DFT results

We ran LDA+U on MnLiPO5 [P-1] and found that its computed widest gap near the Fermi level is 1.166 eV and its computed gap between filled and empty levels is 1.166 eV.

When a neutral S-on-As antisite (S_{As}) in KAsS3 [P21] (30-atom supercell) is calculated with DFT-HSE06 (remark: doubtful), the computed widest gap near the Fermi level is 1.233 eV.

When the neutral Mg self-interstitial (Mg_{i}) in AlInMg3O6 [R3m] (33-atom supercell) is calculated with TPSS, the computed widest gap near the Fermi level is 1.046 eV and the computed gap between filled and empty levels is 0.191 eV.

When a neutral Pb vacancy in MgPb2SnSe4 [P-1] (32-atom cell) is calculated with DFT-HSE06, the computed widest gap near the Fermi level is 0.535 eV and the computed gap between filled and empty levels is 0.535 eV.

We ran DFT-HSE06 on IrBiTe [P213] (remark: doubtful: the k-points may have missed a band edge, or a crossing of bands) and found that its computed widest gap near the Fermi level is 1.208 eV and its computed gap between filled and empty levels is 1.208 eV.

When a neutral O interstitial in α-BaZrP2O8 [C2/m] (36-atom cell) is calculated with DD-r2SCANH, the computed widest gap near the Fermi level is 7.293 eV and the computed gap between filled and empty levels is 7.293 eV.

When Zn2CdMg3Se6 [Cm] is calculated with PBEsol0, the computed widest gap near the Fermi level is 3.204 eV and the computed gap between filled and empty levels is 3.204 eV.

We ran DSH on a neutral Bi interstitial in Sr2AuBiO6 [C2/m] (50-atom cell) (remark: doubtful) and found that its computed widest gap near the Fermi level is 1.779 eV.

We ran DFT-PBEsol on a neutral O monovacancy (V_{O}) (site 2 of 3) in johachidolite AlCaB3O7 (48-atom supercell) and found that its computed widest gap near the Fermi level is 3.388 eV and its computed gap between filled and empty levels is 3.388 eV.

When PtAg2F6 [R-3] is calculated with DFT-PBEsol, the computed widest gap near the Fermi level is 2.079 eV and the computed gap between filled and empty levels is 2.079 eV.

When a neutral As monovacancy (V_{As}) (site 6 of 7) in Al3GaIn3As7 [Imm2] (28-atom supercell) is calculated with SCAN+rVV10, the computed widest gap near the Fermi level is 0.274 eV and the computed gap between filled and empty levels is 0.000 eV.

We ran GW (G0W0 from r2SCAN) on NbS3-I and found that its computed widest gap near the Fermi level is 0.989 eV and its computed gap between filled and empty levels is 0.989 eV. Experiment gives it a band gap of 1.0 eV (photoconduction edge).

When SnAl2O5 [Cmcm] is calculated with DFT-HSE06, the computed widest gap near the Fermi level is 5.190 eV and the computed gap between filled and empty levels is 5.190 eV.

We ran DFT-HSE06 on a neutral Ge-on-Si antisite (site 1 of 2) in Ge3Si2 [I-4m2] (30-atom cell) and found that its computed widest gap near the Fermi level is 0.978 eV and its computed gap between filled and empty levels is 0.978 eV. When Si0.4Ge0.6 (alloy, amorphous) is measured, the optical gap is 1.53 eV (film, hydrogenated (about 10 at.% H), E04 gap (absorption 10^4 cm-1), photothermal deflection spectroscopy).

We ran HSE06+D3(BJ) on Cl substituting for S (site 1 of 2) in ZrS2 [P63mc] (1 in 16) and found that its computed widest gap near the Fermi level is 1.301 eV and its computed gap between filled and empty levels is 0.000 eV. When undoped ZrS2 (P-3m1) is measured, the band gap is 1.7 eV.

We ran DFT-HSE06 on AgRbF2 [R-3m] and found that its computed widest gap near the Fermi level is 4.213 eV and its computed gap between filled and empty levels is 4.213 eV.